Simulation summary

According to the Boltzmann equation for a metal (on r²SCAN's electron-phonon coupling, with PBEsol's spin-orbit correction), BaHg$_2$Sn$_2$ in C2/m, #12 has a mean free path of electrons at 300 K in r2SCAN, with any correction for spin-orbit coupling of 8.7 nm, a phonon-limited resistivity at 300 K in r2SCAN, with any correction for spin-orbit coupling of 74.91 μΩ cm, a resistivity at 300 K of a square wire 8 nm wide in r2SCAN, with any correction for spin-orbit coupling of 109.6 μΩ cm, a Drude lifetime of the electrons at 300 K in r2SCAN, with any correction for spin-orbit coupling of 13.4 fs, a ratio of the highest to the lowest resistivity by direction of 1.74 and a phonon-limited resistivity at 300 K along the best direction of 58.57 μΩ cm.
According to r²SCAN+rVV10, AsS$_6$Sb$_3$ in Pmc2$_1$, #26 has a calculated least direct gap of 1.05 eV.
According to r²SCAN, the (11-20) Ag$_2$SmZn$_3$ surface in P6/mmm, #191 has a work function of 3.87 eV.
According to Boltzmann equation in r²SCAN+U, InMoO$_4$ in Cmmm, #65 (remark: without scattering by spins) has a ratio of the best direction's lattice thermal conductivity to the worst's at 300 K by the Boltzmann equation in r2SCAN+U of 2.71, a lattice thermal conductivity in its worst direction at 300 K by the Boltzmann equation in r2SCAN+U of 9.74 W/(m K), a mean lattice thermal conductivity at 300 K by the Boltzmann equation in r2SCAN+U of 16.65 W/(m K) and a mean lattice thermal conductivity in r2SCAN+U at 300 K in grains of 20 nm of 8.07 W/(m K).
At the r²SCAN, from the optical spectrum level, AlB$_2$Co$_2$ in Cmmm, #65 shows a plasma energy of the free electrons of 3.69 eV.
According to HSE, N$_2$WY in P-1, #2 has a calculated least direct gap of 0.76 eV and a calculated band gap with spin-orbit coupling of 0.29 eV.
According to r²SCAN+rVV10, the (10-10) HgMgSSe surface in P3m1, #156 has a surface energy of 0.45 J/m2.
According to r²SCAN+rVV10, Al$_2$S$_8$Zn$_5$ in I-4m2, #119 has a density of 3.56 g/cm³, an energy above competing phases of 35 meV/atom and a cohesive energy of 3.75 eV/atom.
At the r²SCAN, harmonic level, thortveitite-type In$_2$O$_7$Si$_2$ shows a lowest optical phonon at Γ (negative if imaginary) by r2SCAN of 110 cm⁻¹, a highest phonon at Γ without the LO shift by r2SCAN of 1153 cm⁻¹, a lowest phonon among the waves that double the cell (negative if imaginary) by r2SCAN of 69 cm⁻¹, a most imaginary phonon (negative, or 0 if there is none) by r2SCAN of 0 cm⁻¹, a top of the phonon spectrum by r2SCAN of 1214 cm⁻¹ and a mean phonon frequency by r2SCAN of 458 cm⁻¹. As measured, it has a highest zone-centre phonon of 1175 cm⁻¹ (infrared spectroscopy).
At the r²SCAN level, Bi$_2$Ca$_3$O$_7$ in Cmc2$_1$, #36 shows a width of the clear window above the lowest plasmon of 0.97 eV, a width of the hyperbolic range of photon energy of 0.32 eV, a chroma C* of 9, a lightness L* of 43, a redness a* of -5 and a yellowness b* of -7.
At the HSE level, Ag$_2$GeHgSeTe$_3$ in Cm, #8 shows a calculated band gap of 0.52 eV.
According to anisotropic Eliashberg theory in r²SCAN, CuGe$_2$LaNi in P4/nmm, #129 has a superconducting temperature by anisotropic Eliashberg theory in r2SCAN of 0.0 K.
At the r²SCAN level, the (2 1 0) BCoW surface in Pnma, #62 (without spin polarization) shows a surface energy of 3.41 J/m2.
At the r²SCAN level, LaAl in Cmcm shows a formation energy of -0.47 eV/atom.
At the r²SCAN+rVV10 level, the (2 2 1) Sn$_3$Te$_4$ surface in Pm-3m, #221 shows a surface energy of 0.21 J/m2.
At the HSE level, MgCd3S4 in P-43m shows a volume of 24.7 Å³/atom.